crystal & symmetry & lab value & method & remark & spin magnetisation [T] \\
\hline
NiV2S4 & Fd-3m & - & r²SCAN + spin-orbit coupling & - & 0.20 \\
V2Co21B6 & Fm-3m & - & r²SCAN + spin-orbit coupling & - & 1.05 \\
CrMnPtZn & F-43m & - & r²SCAN + spin-orbit coupling & - & 0.17 \\
Cr3GaC & Pm-3m & - & r²SCAN + spin-orbit coupling & - & 1.39 \\
Cu3CrS4 & P-43m & - & r²SCAN + spin-orbit coupling & - & 0.07 \\
Cs2LiGdBr6 & Fm-3m & - & r²SCAN + spin-orbit coupling & - & 0.24 \\
Ti2CoB2 & Cmmm & - & r²SCAN + spin-orbit coupling & - & 0.25 \\
L12 VPt3 & - & saturation moment per atom = 0.025 μB (4.2 K, high-field magnetization to 150 kOe) & r²SCAN + spin-orbit coupling & - & 0.27 \\
TaMnCo4 & F-43m & - & r²SCAN + spin-orbit coupling & - & 1.47 \\
Heusler Co2TiGe & - & saturation moment per atom = 0.485 μB (L2_1) & r²SCAN + spin-orbit coupling & - & 0.48 \\
VCrRuGa & F-43m & - & r²SCAN + spin-orbit coupling & - & 0.43 \\
FeNiRuAl & F-43m & - & r²SCAN + spin-orbit coupling & - & 1.06 \\
KNaWF6 & P-31c & - & r²SCAN + spin-orbit coupling & may be wrong, to judge by measurements & 0.15 \\
MnFeSb & F-43m & - & r²SCAN + spin-orbit coupling & - & 0.44 \\
Sc2FePd & P4/mmm & - & r²SCAN + spin-orbit coupling & - & 0.19 \\
Fe2Co3Ge & P-3m1 & - & r²SCAN + spin-orbit coupling & - & 1.83 \\
Mn7Co & Im-3m & - & r²SCAN + spin-orbit coupling & - & 0.59 \\
Fr3MnH6 & Fm-3m & - & r²SCAN + spin-orbit coupling & - & 0.22 \\
Ta6MnIn & Pm-3 & - & r²SCAN + spin-orbit coupling & - & 0.06 \\
Cs3TiF6 & Immm & - & r²SCAN + spin-orbit coupling & - & 0.05 \\
Mn3Ni9Ga4 & Pm-3m & - & r²SCAN + spin-orbit coupling & - & 0.95 \\
CuC2O4·3H2O & Pcca & - & r²SCAN + spin-orbit coupling & - & 0.08 \\
CrCo4Ni & P4/mmm & - & r²SCAN + spin-orbit coupling & - & 1.33 \\
Fe3Si & Pm-3m & Fe3Si (Fm-3m): saturation magnetisation = 1.24 T & r²SCAN + spin-orbit coupling & - & 1.90 \\
matlockite-type EuIF & - & - & r²SCAN + spin-orbit coupling & - & 1.06 \\
Rb2EuCl4 & I4/mmm & - & r²SCAN + spin-orbit coupling & - & 0.33 \\
SrMgNi4 & F-43m & - & r²SCAN + spin-orbit coupling & - & 0.19 \\
CrFe4Pd & F-43m & - & r²SCAN + spin-orbit coupling & - & 1.08 \\
NbFeNi4 & F-43m & - & r²SCAN + spin-orbit coupling & - & 0.56 \\
Ir2FeAl & Fm-3m & - & r²SCAN + spin-orbit coupling & - & 0.98 \\
TiFe4Ga & F-43m & - & r²SCAN + spin-orbit coupling & - & 1.09 \\
Cs2EuCl4 & I4/mmm & - & r²SCAN + spin-orbit coupling & - & 0.31 \\